First-principles data

With r²SCAN+rVV10, we obtain for a Si dopant on a Sn site in SnPbO3 [R-3c] (1 out of 6) a computed widest gap in the density of states around E_F of 2.219 eV and a computed HOMO-LUMO gap of 2.219 eV. As measured, undoped SnPbO3 (Fd-3m) has a band gap of 2.8 eV (powder, UV-vis diffuse reflectance).